First-principles data

Formula; Space group; Case; expt.; Theory; V/N [Å3/atom]
RhSn; P63/mmc; -; RhSn (P213): volume = 16.92 Å³/atom (diffraction); r2SCAN; 19.0
SiGe5N8; Pm; uniaxial strain ∥ [001]: -0.75%; -; PET-OMat-S (machine-learned potential); 12.3
Au2PdPt; P2/m; uniaxial strain ∥ [001]: +1.5%; -; SevenNet-0 (machine-learned potential); 16.9
Zn2SSe; P3m1; -; -; PET-MAD-S 1.6 (machine-learned potential); 21.2